First-principles data

With r2SCAN, we obtain for BaAlSi (space group P-6m2) a V/N of 27.9 A^3/atom.
With r2SCAN, we obtain for Ca2PtGe3 (space group P6/mmm) a V/N of 21.8 A^3/atom. As measured, it has a volume of 21.75 Å³/atom (diffraction).
With HSE06, we obtain for Na₂AuSb (space group Cmcm) a calculated E_g (direct) of 0.72 eV, a crystal density of 5.80 g/cm³ and a decomposition energy (negative if stable) of -55 meV per atom.
Calculations on Y₂CH (space group I4₁/amd) with r2SCAN yield a crystal density of 4.80 g/cm³, a decomposition energy (negative if stable) of 67 meV per atom, a cohesive energy per atom of 5.06 eV/atom and a total DOS at the Fermi energy of 0.26 per eV per atom.